Li₂MgCdBiSb (Pmm2, No. 25), applied [001]–[100] shear of +1.8% / PBEsol / lowest ω_opt(Γ) (< 0 if imaginary): 44.75 cm-1
hafnium titanate (I4̄m2, No. 119) / HSE06 / calculated lowest direct band-gap energy E_dir: 4.066 eV
LuAl₂Si₂ (P3̄m1, No. 164), +0.8% (0001) biaxial strain / HSE06 / lowest ω_opt(Γ) (< 0 if imaginary): 151.1 cm-1
CdZnHg4Se4Te2 (Cm), at 4 GPa / PBEsol / lowest ω_opt(Γ) (< 0 if imaginary): 12.44 cm-1
NaCl-type barium selenide / HSE06 / calculated band gap: 2.84 eV [experimental value: band gap = 3.58 eV]
Ta₂Ru (I4/mmm, No. 139) / HSE06 / E_form: -0.44 eV per atom
LaTaNbCu2 (I-4m2) / PET-OMAD-S (machine-learned potential) (remark: doubtful: the cell is unstable against strain in DFT) / stiffness matrix element C11: 118.9 GPa / stiffness matrix element C12: 169.2 GPa / stiffness matrix element C13: 68.33 GPa / stiffness matrix element C33: 183.4 GPa / stiffness matrix element C44: 80.41 GPa
Ni₂PtB₃ (C2/m, No. 12) / OFR2 / calculated band gap: 0.00 eV
InAl₂GaP₄ (Pmm2, No. 25) / B1WC / atomic volume: 21.2 Å³ per atom
InAl₄N₅ (I4̄m2, No. 119) / EV93 / ε∞ (isotropic average): 5.022 / zero-frequency electronic refractive index (directional average): 2.241 / birefringence (ne − no): 0.018 [experimental value: Al0.8In0.2N (alloy, P63mc): electronic permittivity = 4.8 (film, along c, 300 K, spectroscopic ellipsometry), size of the birefringence = 0.068 (film, at 413 nm, optically positive, spectroscopic ellipsometry)]
B8 barium oxide, +2.4% uniaxial strain parallel to [11̄00] / PBEsol / calculated band gap: 2.41 eV [experimental value: unstrained BaO (Fm-3m): band gap = 4.2 eV (single crystal)]
SrPtAs₂ (P2/m, No. 10) / r²SCAN / calculated band gap: 0.00 eV
ilmenite-type cadmium metastannate, -2.4% (101̄0) biaxial strain / LDA / E_strain: 10.29 meV/atom / direction-averaged in-plane stress σip (positive for tension): -5.515 GPa
fluorite-type platinum dialuminide (Fm3̄m, No. 225) / r2SCAN+rVV10 / calculated band gap: 0.00 eV [experimental value: band gap = 0 eV (a metal, no gap)]
V5Pb (Cmmm) / PET-OMat-S (machine-learned potential) / B0: 150 GPa
YScC (P2/m, No. 10), +2.4% uniaxial strain parallel to [010] / SCAN / calculated band gap: 0.00 eV